Computed values

Task: estimate the r2SCAN result for GeSi5 (I-4m2).
Answer: lowest zone-center optical phonon frequency (negative if imaginary) 121.5 cm⁻¹, orientation-averaged phonon thermal conductivity at 300 K 67.74 W m⁻¹ K⁻¹, κL perpendicular to c at 300 K 73.08 W m⁻¹ K⁻¹ and average κL at 300 K (isotopically pure) 75.54 W m⁻¹ K⁻¹

Task: estimate the PBEsol result for AgAlSSe (I212121).
Answer: effective mass of electrons 0.17 m0

Q: What does r2SCAN give for SrSc2O4 (P21/m)?
A: The incompressibility is 127 GPa.

Task: estimate the PBE0 result for RbNaMg2As2 (P4mm).
Answer: incompressibility 23 GPa

Task: estimate the PET-OMAD-S (machine-learned potential) result for NaAgLiRhH6 (F-43m).
Answer: elastic Debye temperature θD 417.0 K

Task: estimate the HISS result for Hf2SiGe (Pmn21).
Answer: incompressibility 157 GPa

Q: What does r2SCAN give for LaAl3 (Pm-3m)?
A: The electron-phonon resistivity at 300 K is 19 μΩ-cm.

Q: What does r2SCAN+rVV10 give for GaBP2 (P-4m2) (remark: doubtful: it includes the strain energy of another functional's geometry)?
A: The ΔEf is -0.3 eV per atom.

As measured, unstrained C (Fd-3m) has a volume of 5.67 Å³/atom (313 K, diffraction).
Q: What does r2SCAN give for C (Fd-3m) (-2.4% uniaxial strain along [111])?
A: The cell volume per atom is 6 A^3/atom.

Task: estimate the r2SCAN result for BaMgZrSe4 (P4/nbm) (+2.4% (001) biaxial strain) (remark: without LO-TO splitting).
Answer: highest-frequency Γ mode without LO–TO splitting 338 cm⁻¹

Q: What does PBEsol give for Sc4PdAg3 (P4/mmm)?
A: The elastic stiffness coefficient c33 is 118.9 GPa, the elastic stiffness coefficient c44 is 45.10 GPa, the isotropic Poisson ratio (VRH) is 0.357, the isotropic aggregate VP is 4.572 km s⁻¹, the speed of sound (shear waves, polycrystal) is 2.154 km s⁻¹ and the elastic Debye temperature θD is 271.1 K.

Task: estimate the HSE06 result for CsVS3 (C2221).
Answer: lowest zone-center optical phonon frequency (negative if imaginary) -131.8 cm⁻¹